DFT results

When a neutral La vacancy in Mg5LaAg4 [P4/mmm] (40-atom cell) is calculated with TM, the density of electronic states g(E) within roughly 0.4 eV on either side of the Fermi level is 0.408 states/eV per atom.

When the Sb_Si defect (site 2 of 7) in 21R-SiC (14.3% Sb) is calculated with GGA-PBEsol, the calculated largest energy gap near the Fermi level is 0.812 eV and the calculated E_LUMO − E_HOMO is 0.000 eV. In the lab, undoped SiC (21R, R3m) shows a band gap of 2.86 eV (exciton energy gap, at 4.2 or 6 K).

When the neutral Va_Zn defect in Ca3Pt7Zn2 [C2/m] (36-atom cell) is calculated with SG4, the density of electronic states g(E) within roughly 0.4 eV on either side of the Fermi level is 0.534 states/eV per atom.

We ran r2SCAN+rVV10 on the Zr_W defect (site 3 of 3) in Nb4W3C3N4 [P3m1] (16.7% Zr) and found that its density of electronic states g(E) within roughly 0.4 eV on either side of the Fermi level is 0.238 states/eV per atom.

We ran SOGGA on CsIO3 [Pmn21] and found that its cell volume per atom is 19 Å3/atom. When CsIO3 (R3m) is measured, the volume is 20.37 Å³/atom (296 K, diffraction).

When NaLiZnO2 [C2/m] is calculated with r2SCAN+D3(BJ), the cell volume per atom is 11 Å3/atom.

When the Ti_Mo defect in NbMoAlC [P63mc] (1 in 8) is calculated with r2SCAN+rVV10, the density of electronic states g(E) within roughly 0.4 eV on either side of the Fermi level is 0.405 states/eV per atom.

When a (100) slab of Na3LiWO5 [P-1] (10.4 Å film) is calculated with r²SCAN, the surface formation energy is 1.0 J/m2.

We ran r²SCAN on the Bi_Pt defect in PtTeCl2 [P21/m] (1 in 8) (remark: doubtful: it includes the strain energy of another functional's geometry) and found that its substitution energy E_sub is 0.4 eV.

When the Sb_Sn defect in MgTi4SnC2 [P-6m2] (1 in 4) is calculated with SCAN+rVV10, the density of electronic states g(E) within roughly 0.4 eV on either side of the Fermi level is 0.534 states/eV per atom.

We ran r²SCAN on Hf6TiMoC6N2 [Imm2] and found that its cell volume per atom is 12 Å3/atom.

We ran GGA-PBEsol on a (10-10) slab of Sc2ZrN3 [P-3m1] (5.5 Å film) and found that its density of electronic states g(E) within roughly 0.2 eV on either side of the Fermi level is 0.240 states/eV per atom.